Computed values

Task: estimate the PBEsol result for YPd<sub>3</sub>P [I4mm, tetragonal].
Answer: elastic tensor component C<sub>33</sub> 240.3 GPa, elastic tensor component C<sub>44</sub> 53.81 GPa, polarization-averaged intraband plasma energy 3.998 eV, intraband plasma energy for polarisation parallel to the basal plane 3.943 eV, ω<sub>p</sub> ∥ c 4.105 eV and bulk resistivity × MFP, directional mean 13.95 10⁻¹⁶ Ω m²

Q: What does PET-OMat-S (machine-learned potential) give for CuInSn [Ima2]?
A: The B<sub>0</sub> is 60 GPa.

Task: estimate the PBEsol result for ordered ZnSe<sub>0.4</sub>S<sub>0.4</sub>Te<sub>0.2</sub> [Imm2, orthorhombic] (remark: doubtful).
Answer: static k value 10.3

Task: estimate the MACE-MPA-0+D3(BJ) (machine-learned potential) result for Zn2GeTe4 [I-42m] (+1.5% uniaxial strain along [100], other dimensions held).
Answer: min. optical phonon freq. at Γ (imag. as negative) 51.18 1/cm

Q: What does PBEsol give for ZrNbAs2 [P63mc]?
A: The min. optical phonon freq. at Γ (imag. as negative) is 96.98 1/cm.

Q: What does r2SCAN0 give for RbClF2 [C2/m] (on the lattice of CsClF2)?
A: The calculated min. direct gap is 6.660 eV.

Q: What does PET-MAD-S 1.6 (machine-learned potential) give for Si<sub>7</sub>C [Pmm2, orthorhombic] (+2.4% uniaxial strain along [010])?
A: The cell volume per atom is 17.5 A^3/atom.

Task: estimate the HSE06 result for SrCaMgSe<sub>3</sub> [C2/c, monoclinic].
Answer: calculated electronic band gap 3.17 eV

Q: What does PBEsol give for Zn<sub>3</sub>Ga [P-1, triclinic]?
A: The a-axis length is 3.068 angstrom, the lattice constant b is 4.657 angstrom, the unit cell dimension c is 4.495 angstrom, the ρ is 7.306 g/cm3, the nearest-neighbor distance averaged over all atoms is 2.568 angstrom and the mean separation ⟨d⟩ between gallium and its 12 closest neighbors is 2.794 angstrom.

Task: estimate the r2SCAN+D3(BJ)-ATM+SOC result for barium triselenide [Cmcm, orthorhombic] (remark: doubtful: it includes the strain energy of another functional's geometry).
Answer: total energy with respect to the P-421m structure 80.34 meV per atom

Q: What does HSE06 give for aluminium monoxycarbide [P-4m2, tetragonal] (remark: doubtful: it includes the strain energy of another functional's geometry)?
A: The formation energy per atom is -1.35 eV/atom.

Task: estimate the LDA result for Cu<sub>2</sub>AlBSe<sub>4</sub> [I-4, tetragonal].
Answer: average electron effective mass 0.14 m0

Task: estimate the r²SCAN result for ordered Sn<sub>0.5</sub>Ge<sub>0.5</sub> [C2/m, monoclinic] (at 2 GPa).
Answer: density of states within about 0.2 eV of the Fermi energy 0.009 states/eV per atom

Measurements on YAg (Pm-3m) find a formation enthalpy of -53.6 kJ/mol.
Task: estimate the r²SCAN result for YAg [P63/mmc].
Answer: formation energy per atom -0.12 eV/atom

Q: What does mBJ give for MgAs<sub>2</sub>O<sub>6</sub> [C2/m, monoclinic] (on the lattice of MgV2O6)?
A: The calculated electronic band gap is 3.49 eV.

Task: estimate the EAM (force field) result for Zr<sub>4</sub>TaAl [Amm2, orthorhombic].
Answer: G<sub>VRH</sub> 21.97 GPa, aggregate Young's modulus Y (VRH) 60.93 GPa, ω<sub>max</sub>(Γ) of the simulation cell 219.5 1/cm, ν<sub>VRH</sub> 0.387, longitudinal sound speed in the polycrystalline material 4.047 km/s and aggregate shear-wave velocity V<sub>S</sub> 1.740 km/s

Task: estimate the OFR2 result for SnSi<sub>4</sub>C [Imm2, orthorhombic] (at 4 GPa).
Answer: calculated electronic band gap 0.00 eV

Q: What does r2SCAN+rVV10 give for AuZn<sub>2</sub>Al<sub>6</sub> [P-62m, hexagonal] (on the lattice of NiZn2Al6)?
A: The density of states within about 0.2 eV of the Fermi energy is 0.236 states/eV per atom.

Task: estimate the SevenNet-0 (machine-learned potential) result for Ta2Se5 [Cmmm].
Answer: formation energy per atom -0.46 eV/atom

Task: estimate the PBEsol result for ordered Cd<sub>0.25</sub>Zn<sub>0.75</sub>Te<sub>0.25</sub>Se<sub>0.75</sub> [Pm, monoclinic] (remark: doubtful).
Answer: one-third of the trace of the high-frequency dielectric tensor 8.141 and n<sub>∞</sub> (orientational average) 2.853

Q: What does vdW-DF give for NiAl<sub>2</sub> [Fm-3m, cubic]?
A: The formation energy per atom is -0.49 eV/atom.

Q: What does PBEsol give for ordered HgGe<sub>0.5</sub>Si<sub>0.5</sub>As<sub>2</sub> [I-42m, tetragonal]?
A: The formation energy per atom is 0.08 eV/atom.

Q: What does PET-OMAD-S (machine-learned potential) give for TaNbSi [Fmmm, orthorhombic]?
A: The cell volume per atom is 15.9 A^3/atom.

Experiment gives NaGaO2 (Pna21) a volume of 13.12 Å³/atom (diffraction).
Task: estimate the PET-OMat-S (machine-learned potential) result for sodium metagallate [R-3m, rhombohedral].
Answer: cell volume per atom 10.7 A^3/atom

Q: What does r2SCAN+D4 give for K<sub>2</sub>CdSiTe<sub>4</sub> [I-42m, tetragonal] (remark: doubtful)?
A: The orientationally averaged effective hole mass (harmonic average) is 0.710 m0.

Q: What does r2SCAN+SOC give for AgCu<sub>2</sub>Sn [I-4m2, tetragonal]?
A: The density of states within about 0.2 eV of the Fermi energy is 0.254 states/eV per atom and the mean Fermi speed is 10.16 10⁵ m/s.

Task: estimate the r²SCAN result for ordered Cd<sub>0.2</sub>Hg<sub>0.4</sub>Zn<sub>0.4</sub>S [R3m, rhombohedral] (on the lattice of MgHg2Zn2S5).
Answer: nearest-neighbor distance averaged over all atoms 2.401 angstrom and ⟨d<sub>NN</sub>⟩ (Cd site, 4-fold coordination) 2.494 angstrom

Task: estimate the r2SCAN+rVV10 result for AcCuTeO<sub>6</sub> [P312, trigonal].
Answer: average electron effective mass 1.50 m0

Task: estimate the SevenNet-l3i5 (machine-learned potential) result for Co<sub>2</sub>Sn<sub>3</sub> [P-3m1, trigonal].
Answer: elastic tensor component C<sub>44</sub> 25.53 GPa, ν<sub>VRH</sub> 0.386, longitudinal sound speed in the polycrystalline material 3.811 km/s, aggregate shear-wave velocity V<sub>S</sub> 1.643 km/s and Debye temperature (elastic) 209.6 K

Task: estimate the r2SCAN+D3(BJ) result for Sn<sub>2</sub>TiSe<sub>4</sub>Te<sub>2</sub> [C2/m, monoclinic].
Answer: ρ 5.941 g/cm3, nearest-neighbor distance averaged over all atoms 2.694 angstrom, a-axis length 13.67 angstrom, lattice constant b 3.780 angstrom, unit cell dimension c 9.541 angstrom and lattice parameter β (conventional cell) 103.8 deg

Q: What does HISS give for LiLuSTe [P3m1, trigonal]?
A: The elastic tensor component C<sub>13</sub> is 24.37 GPa, the elastic tensor component C<sub>33</sub> is 65.13 GPa, the elastic tensor component C<sub>44</sub> is 10.60 GPa, the ν<sub>VRH</sub> is 0.308, the longitudinal sound speed in the polycrystalline material is 3.553 km/s and the aggregate shear-wave velocity V<sub>S</sub> is 1.871 km/s.

Task: estimate the r²SCAN result for ZrWSn2Se6S2 [C2/m] (remark: doubtful: the cell and its end members may not have kept one structure).
Answer: mixing enthalpy with respect to C2/m ZrWSn<sub>2</sub>S<sub>8</sub> and C2/m ZrWSn<sub>2</sub>Se<sub>8</sub> 5.918 meV per atom